First-principles data

Task: estimate the HSE06@PBE result for a neutral Cl vacancy (site 2 of 4) in KAuCl4 (space group P21/c) (24-atom cell).
Answer: calculated largest spacing between adjacent energy levels near the Fermi level 2.310 eV

Q: What does PBEsol give for TiTaO₄ (space group Cmmm, No. 65)?
A: The largest on-site spin moment is 0.379 μB.

Q: What does PBE give for the N_C defect (site 2 of 4) in NbSi₃C₄ (space group P3m1, No. 156) (sublattice concentration 1/16)?
A: The unit-cell edge length a is 3.129 Å, the unit-cell parameter c is 10.72 Å, the average distance from the dopant site to its 3 nearest neighbors is 1.891 Å and the change in average atomic volume is -0.546 %.

Q: What does HSE06@PBE give for a neutral O vacancy (next to 2 Al and 1 Ga) in InGaAl2O6 (space group Cm) (30-atom cell)?
A: The calculated largest spacing between adjacent energy levels near the Fermi level is 2.901 eV and the calculated electronic gap between occupied and empty levels is 2.901 eV.

Q: What does HSE06@PBE give for MgZn3O4 (space group P3m1)?
A: The calculated largest spacing between adjacent energy levels near the Fermi level is 2.962 eV and the calculated electronic gap between occupied and empty levels is 2.962 eV.
In experiments on Mg0.25Zn0.75O (alloy, wurtzite, P63mc), the band gap is 3.8 eV (film, 300 K, optical absorption).

Q: What does PBE+D3(BJ) give for a 2D sheet of rhombohedral molybdenum disulphide (2-layer-thick film) (remark: doubtful)?
A: The electron affinity (EA) is 4.11 eV.
Experimentally, MoS2 (P63/mmc) has an electron affinity of 4 eV.

Q: What does r2SCAN+D3(BJ) give for NbWSSe₃ (space group P3m1, No. 156) (remark: doubtful)?
A: The N(E) within ~0.4 eV of E_F is 0.390 states/eV per atom.

Task: estimate the WC result for the (001) surface plane of NaCl-type calcium telluride (12.6-Å-thick slab) (remark: doubtful: it includes the strain energy of another functional's geometry).
Answer: γ_surf 0.38 J m-2

Q: What does PBEsol give for Cd4Se2STe (space group Pm)?
A: The speed of sound (shear waves, polycrystal) is 1.673 km s⁻¹ and the Debye temperature from elastic wave velocities is 183.8 K.

Q: What does optB88-vdW give for rock-salt niobium monocarbide?
A: The N(E) within ~0.4 eV of E_F is 0.392 states/eV per atom.

Q: What does PBE give for the V_N[0] defect (next to 1 Al, 1 Ga and 2 In) in InGaAlN₃ (space group Cm, No. 8) (36-atom host supercell, chemical potentials taken from the elemental phases)?
A: The defect formation energy is 2.32 eV.

Task: estimate the PBEsol result for ordered In₀.₄Sc₀.₆N (space group C2/m, No. 12).
Answer: average distance between In and its 6 nearest neighbours 2.309 Å

Q: What does PBEsol give for the (110) surface plane of zinc-blende aluminum nitride (6.2-Å-thick slab)?
A: The γ_surf is 2.40 J m-2.

Task: estimate the PBE result for the (001) surface plane of RuNiSi₂ (space group P2₁, No. 4) (13.7-Å-thick slab) (remark: doubtful: it includes the strain energy of another functional's geometry).
Answer: γ_surf 1.80 J m-2

Task: estimate the PBEsol result for a 2D sheet of HfSnSe₄.
Answer: N(E) within ~0.4 eV of E_F 0.213 states/eV per atom

Q: What does PBE give for a neutral Si vacancy (site 2 of 2) in GeSi2N4 (space group P21/m) (28-atom cell) (remark: doubtful)?
A: The total spin magnetic moment of the cell is 4 μB and the largest on-site spin moment is 0.657 μB.